Calculated properties

CrSeI [Pmmn] by r2SCAN+rVV10 (remark: doubtful) => electron effective mass m* 0.79 mₑ
Mg2PdAl [P63/mmc], (0001) surface, 8.6 Å film by PET-MAD-S 1.6 (machine-learned potential) => γ_surf 0.92 J/m^2
PtPd₄Bi(100) [C2/m], slab thickness = 9.3 Å by MS0 => workfunction 4.81 eV
ZrGe₂Si₃N₈ [Imm2], C_N (next to 1 Ge and 3 Si), 1 in every 16 substituted by r2SCAN+rVV10 (remark: doubtful: it includes the strain energy of another functional's geometry) => ΔE_sub 3.50 eV
Pd₃Cu₂Au₃ [Amm2] by PET-OMAD-S (machine-learned potential) => B_0 173 GPa
α-PbO2-type stannic oxide, As_O, 1 in every 16 substituted by DFT-PBEsol => ΔE_sub 6.12 eV
antiperovskite Ca₃SnO, Se_O, 1 in every 7 substituted by DFT-PBEsol => ΔE_sub 3.88 eV
Ta₆Mo [R3̄] by DFT-HSE06 => mean density of states in a window of roughly ±0.2 eV centred on E_F 0.863 states/eV per atom
Cd₂ZnSe₃ [P3m1], Ag_Cd (site 2 of 2), 1 in every 8 substituted by DFT-r2SCAN => ΔE_sub 1.89 eV
Zr₄N, thin (110)-oriented layer, thickness ≈ 11 Å, Hf substituted for the outermost Zr by HSEsol => calculated VBM–CBM gap 0.00 eV
WTa₆ [C2/m] by PET-MAD-S 1.6 (machine-learned potential) => V/N 17.7 Å³/atom
Al2Si2O7 [P21/c], neutral Si-on-Al antisite, 44-atom cell by mTASK => net spin magnetic moment per cell 0.998 μB, highest spin magnetic moment among all atomic sites 0.431 μB
Li₂PdBr₆ [P3̄1m], atomically thin sheet, 4 ML by HSE06+D3 => electron affinity 5.64 eV
Mg₂NiAg [Fm3̄m], neutral Vac_Ag, supercell of 32 atoms by DFT (LDA) => mean density of states in a window of roughly ±0.4 eV centred on E_F 0.408 states/eV per atom
Pd3Zn2Al2 [R-3m], (10-11) surface, 10.8 Å film by DFT-r2SCAN => γ_surf 1.57 J/m^2
Y₃Cu₄Si₂(001) [C2/m], slab thickness = 23.0 Å by HISS => calculated VBM–CBM gap 0.00 eV
Re₂SSeTe₂ [P1̄], atomically thin sheet, 3 ML by HSE06+D3(BJ) => ionization energy 5.26 eV
CaSn₂Se₃(010) [C2/m], slab thickness = 19.0 Å by HISS (remark: doubtful: it includes the strain energy of another functional's geometry) => γ_surf 0.41 J/m^2
MnFeNi₂ [R3m] by DFT-PBEsol (remark: doubtful) => lattice parameter a 2.437 Å, length of lattice vector c 24.02 Å, theoretical density 9.199 g/cc, avg. NN distance r_NN 2.406 Å, shortest nearest-neighbor distance 2.375 Å
Pt7Ag5 [P2/m], Zn substituting for Ag (next to 5 Ag and 7 Pt), 1 in 10 by DFT-PBEsol => mean density of states in a window of roughly ±0.4 eV centred on E_F 0.827 states/eV per atom
RbMgMnCl₆(100) [C2], slab thickness = 13.0 Å by r2SCAN+rVV10 => γ_surf 0.24 J/m^2
Zr2Cu2GeSiAs2 [P-4m2], neutral Zr vacancy, 32-atom cell by AM05 => mean density of states in a window of roughly ±0.4 eV centred on E_F 0.295 states/eV per atom
NbSn2 [I4/mmm] by DFT (LDA) => calculated VBM–CBM gap 0.00 eV [expt.: NbSn2 (Fddd): band gap 0 eV (a metal, no gap)]
Ga₂AlSb₃(101̄0) [P6₃mc], slab thickness = 3.7 Å by TM => electron affinity 3.68 eV
Zr₂ZnSi(010) [Amm2], slab thickness = 3.8 Å by r2SCAN+D3(BJ) => mean density of states in a window of roughly ±0.2 eV centred on E_F 0.838 states/eV per atom
Pb₆SnTe₇ [R3̄], Cl_Te (next to 5 Pb and 1 Sn), 1 in every 14 substituted by DFT-HSE06 => calculated energy of the lowest unoccupied state relative to the highest occupied state 0.000 eV
Ta₂Nb₂As₃P₅ [P1] by HISS => V/N 16.4 Å³/atom
BaCa₃Ag₄Se₂Te₂F₄ [I4mm] by optB88-vdW (remark: doubtful: it includes the strain energy of another functional's geometry) => formation energy referenced to the P4mm phases of Ba₂Ag₂SeTeF₂ and Ca₂Ag₂SeTeF₂ 12.26 meV per atom
orthorhombic platinum monosilicide [Pnma], Ag_Pt, 1 in every 16 substituted by DFT-HSE06 => ΔE_sub 2.75 eV
Rb2AgCl7 [C2/m], (100) surface, 10.0 Å film by DFT-PBEsol => γ_surf 0.15 J/m^2
Sc₃ZrCo₈ [R3m], neutral Vac_Co (site 2 of 4), supercell of 36 atoms by DFT-PBEsol (remark: doubtful: the cells may be in different spin or electronic states, so their differences needn't come from the stated change) => mean density of states in a window of roughly ±0.4 eV centred on E_F 1.266 states/eV per atom
Hf₆CoPd₂(010) [Amm2], slab thickness = 6.9 Å by DFT-r2SCAN => mean density of states in a window of roughly ±0.2 eV centred on E_F 1.045 states/eV per atom